Computed values

G-phase V₆Ni₁₆Si₇ was studied in optB86b-vdW, where its electronic density of states near the Fermi level (within about 0.4 eV) equals 0.957 states/eV per atom, its spin polarization P close to the Fermi level equals 17.40 % and its max. atomic spin moment ms equals 0.837 μB. Within PBE+D4, a (11-20) thin film of Al₄PAs₂Sb (about 8 Å thick (on the ordered crystal's own axes), with N for the outermost Sb) is found to have an electron affinity (EA) of 4.01 eV. the Cd₂ZnS₂Se (010) surface in #44 (18.2 Å film) was studied in DFT (PBE), where its electron affinity (EA) equals 4.32 eV. ZnAlGaSe4 in I-4 was studied in r2SCAN meta-GGA, where its elastic stiffness constant C33 equals 70.76 GPa, its elastic stiffness constant C44 equals 38.29 GPa, its maximum zone-centre phonon frequency ω_max of the modelled cell equals 367.1 cm^-1, its ΔE_mix vs. I-4 ZnAl₂Se₄ and I-4 ZnGa₂Se₄ equals 1.318 meV/atom, its Hill-averaged Poisson ratio equals 0.245 and its speed of sound (longitudinal, polycrystalline) equals 4.155 km s⁻¹. The (010) surface of MgSnO2 in P21/m (5.3 Å film) was studied in AM05, where its electron affinity (EA) equals 2.73 eV. Within PW91, neutral Au on the Pt site (Au_Pt) in Ba₂PtAuAs₂ in #187 (24-atom cell, from the pure elements) (remark: doubtful: it includes the strain energy of another functional's geometry) is found to have a ΔEf of 0.19 eV. Within DFT (PBEsol), Ti substituting for Nb in AlB2-type NbB2 in P6/mmm (1 in 8) is found to have an electronic density of states near the Fermi level (within about 0.4 eV) of 0.314 states/eV per atom. Hg3Zn5Se8 in Pm was studied in DFT (PBE), where its formation energy from the elements equals -0.49 eV/atom. KRbSeBr6 in I-4m2 was studied in DFT (PBE), where its ΔE_mix vs. Fm-3m K₂SeBr₆ and Fm-3m Rb₂SeBr₆ equals 0.580 meV/atom. ScInGeSiO₇ in #1 was studied in DFT (PBEsol), where its direction-averaged hole mass mh (harmonic mean) equals 2.012 m_0 and its ΔE_mix vs. Cm In₂GeSiO₇ and Cm Sc₂GeSiO₇ equals 2.442 meV/atom. Within DFT (PBEsol), a two-dimensional crystal of InGaSe₂ (remark: doubtful) is found to have an E_vac − E_VBM of 5.88 eV. Within DFT (PBE), the NiAs-type PtSb (10-10) surface in #194 (3.7 Å film) is found to have an average nearest-neighbor distance of 2.720 Å, a separation of the film's two opposite outermost atomic planes of 2.014 Å and a shortest interatomic contact of 2.720 Å. Within PBE+D3(BJ), 4Hb-tantalum(IV) selenide is found to have a volume per atom of 20.9 Å3/atom. In the lab, it shows a volume of 21.67 Å³/atom (diffraction). Within DFT-LDA, the GaBN₂ (11-20) surface in #156 (8.6 Å film) is found to have an electron affinity (EA) of 3.35 eV. NaMg₄Sc in #216 was studied in DFT (PBE), where its electronic density of states near the Fermi level (within about 0.4 eV) equals 0.784 states/eV per atom. Mg₃CdO₄ in #221 was studied in DFT (PBEsol), where its volume per atom equals 10.6 Å3/atom. Within DFT-LDA, AlIn₃As₄ in #215 is found to have a ΔE_mix vs. F-43m InAs and F-43m AlAs of 7.069 meV/atom. Sn on the Sb site (Sn_Sb) (7-fold site) in trimolybdenum heptaantimonide (Mo₃Sb₇) in #229 (7.14% Sn) was studied in r²SCAN+rVV10, where its electronic density of states near the Fermi level (within about 0.4 eV) equals 0.863 states/eV per atom. Within DFT (PBE), the InAlSb₂ (010) surface in #8 (5.7 Å film) is found to have a surface formation energy of 0.13 J/m2. S substituting for B (6-fold site) in MnIrB2P2 in P1 (1 in 12) was studied in r2SCAN meta-GGA, where its electronic density of states near the Fermi level (within about 0.4 eV) equals 0.269 states/eV per atom, its spin polarization P close to the Fermi level equals 10.83 %, its total magnetic moment per cell equals 9.309 μB and its max. atomic spin moment ms equals 2.751 μB. The (110) surface of galena (PbS) in Fm-3m (4.2 Å film) was studied in WC (remark: doubtful: it includes the strain energy of another functional's geometry), where its surface formation energy equals 0.34 J/m2. Neutral interstitial H (Hᵢ) in rutile hafnium dioxide in #136 (24-atom cell, O-rich) was studied in DFT-LDA, where its ΔEf equals 2.01 eV. Within DFT (PBE), Pd₆BiSb₃Se₄ in #8 is found to have a volume per atom of 21.7 Å3/atom. the CuPt-ordered InAlP₂ (11-20) surface (8.1 Å film) was studied in DFT (PBE), where its surface formation energy equals 0.67 J/m2.